GaAl7 [Cmmm], neutral Ga vacancy, 32-atom cell, Ga-rich; PBE (remark: doubtful: it includes the strain energy of another functional's geometry); energy of formation 0.36 eV
cubic GeO2 [Pa-3, cubic], neutral O self-interstitial (O_i), 24-atom simulation cell; HSE06; theoretical largest spacing between adjacent energy levels near the Fermi level 2.567 eV; theoretical energy of the lowest unoccupied state relative to the highest occupied state 2.567 eV; vs experiment: undoped GeO2 (rutile, P42/mnm): band gap 4.6 eV (single crystal, spectroscopic ellipsometry)